LaCuPS in P4/nmm by PBE → density of states within about 0.2 eV of the Fermi energy 0.226 states/eV per atom
Sc5InN6 in P2/m by PBEsol → volume per atom 11 Å3/atom
ordered TiW0.5Mo0.5Si2 in Pmm2 by PBEsol (remark: without LO-TO splitting) → maximum zone-center phonon frequency (no LO-TO splitting) 437 cm^-1
Rb3BiSbCl9 in P3m1 by PBEsol → computed energy gap 2.7 eV
NbMoN2 in P-3m1, +2% uniaxial strain along [0001] by PBE → computed energy gap 0.0 eV
Mg10TlIn in C2, -2.4% isotropic strain within the (001) plane by r²SCAN → volume per atom 22 Å3/atom
ordered Sn0.25Ge0.5Si0.25O2 in Imm2 by MACE-MPA-0 (machine-learned potential) → lowest ω_opt(Γ) (< 0 if imaginary) 130.4 cm^-1
ordered TiAl0.5Ga0.5O3 in R3, biaxially strained by +3% in the (0001) plane, cell otherwise fixed by PBEsol → net magnetic moment μ 0.2 μB per atom
Sr2ZrRuO6 in C2/m by PBEsol (remark: doubtful: it includes the strain energy of another functional's geometry) → enthalpy of formation -2.6 eV/atom
ZrSe2 in I4_1/amd by MACE-MPA-0 (machine-learned potential) → volume per atom 28 Å3/atom
HfNbN2 in P2/m by rSCAN (remark: doubtful: it includes the strain energy of another functional's geometry) → energy relative to the ordered C2/m structure 74.26 meV per atom
ordered Cs2Hf0.5Ti0.5Cl6 in R-3m by r²SCAN → computed energy gap 2.8 eV
SnSi4CGe4 in Cm, -0.8% isotropic strain within the (001) plane by r²SCAN → maximum first-shell bond length around tin 2.234 Å, εzz (z normal to the (001) plane) 0.479 %
TiSeTe, isolated sheet by HSE06 (remark: doubtful) → ionization energy 5.7 eV
t-ZrO2, +1% axial strain in the [001] direction by GW (G0W0@PBE) → computed smallest direct gap 5.694 eV [measured: ZrO2 (tetragonal, P42/nmc): smallest direct gap = 5.87 eV (film, nanostructure, 5 nm layers in Al2O3 nanolaminate, Al2O3 absorption subtracted, optical transmission and reflection)]
Na6PbO5 in I4mm by PBE0@PBE → computed smallest direct gap 3.203 eV
WRuN in P4/nmm, +2.4% uniaxial strain along [100] by r²SCAN (remark: doubtful) → strain energy per atom 9.837 meV per atom
BaCl2 in P-3m1 by LDA → volume per atom 32 Å3/atom [measured: BaCl2 (Fm-3m): volume = 32.95 Å³/atom (diffraction)]
hcp Mg in P6_3/mmc, under 0.5 GPa pressure by r²SCAN → (ρλ)_c 9.573 10⁻¹⁶ Ω m²
AuInTe2, isolated sheet by HSE06 (remark: doubtful) → WF 4.1 eV
rhombohedral BaTiO3 in R3m by HSEsol → computed smallest direct gap 4.491 eV [measured: BaTiO3 (tetragonal, P4mm): smallest direct gap = 3.05 eV (single crystal, 298 K, from k^2 extrapolation, optical absorption edge)]
1T-TaSe2, +2% isotropic strain within the (0001) plane by PBEsol → density of states within about 0.2 eV of the Fermi energy 0.566 states/eV per atom, average vF 4.853 10⁵ m/s
SrMgSi in P4/nmm by PBEsol → density of states within about 0.2 eV of the Fermi energy 0.108 states/eV per atom, modulus of rigidity (Hill average) 32.84 GPa, Young's modulus (Voigt–Reuss–Hill average) 79.29 GPa, elastic stiffness constant C11 94.55 GPa, elastic stiffness constant C12 15.73 GPa, elastic stiffness constant C13 28.73 GPa
BiSbTe in P3m1, +3% axial strain in the [1-100] direction by PBEsol → a 4.461 Å, lattice parameter c 17.31 Å, ρ 7.813 g cm⁻³, mean nearest-neighbour distance 3.031 Å, min. Sb–1NN distance 2.988 Å, maximum first-shell bond length around antimony 3.184 Å
Bi2SbFe3O9 in C2/m by PBE+U → a 17.94 Å, lattice parameter b 7.877 Å, lattice parameter c 5.625 Å, β angle of the conventional unit cell 108.1 deg
cubic perovskite CsCaCl3 in Pm-3m by PBE → enthalpy of formation -2.3 eV/atom
GeSi4 in R-3m, -1.5% uniaxial strain along [1-100] by optB88-vdW → volume per atom 21 Å3/atom
ordered BaHf0.25Zr0.75O3 in Im-3m, biaxially strained by +2% in the (001) plane, cell otherwise fixed by HSE06@PBE → computed energy gap 5.0 eV
Mg4VN4 in P-43m, spin-restricted by PBEsol → volume per atom 12 Å3/atom
Y2ScInN4 in Pmmm, +2.25% shear strain between [100] and [010] by LDA → hole conductivity effective mass (directional harmonic mean) 0.368 m0, strain energy per atom 2.700 meV per atom, τ_shear 2.988 GPa
PbTiO2Se in P4mm by PBEsol → bulk modulus 100 GPa
Y4O3S3 in P2/m by SevenNet-l3i5 (machine-learned potential) (remark: without LO-TO splitting) → maximum zone-center phonon frequency (no LO-TO splitting) 450 cm^-1